DFT results

In experiments on LiRh (P-6m2), the band gap is 0 eV (a metal, no gap). LiRh (space group P-6m2) was studied in r2SCAN, where its calculated VBM–CBM gap equals 0.00 eV.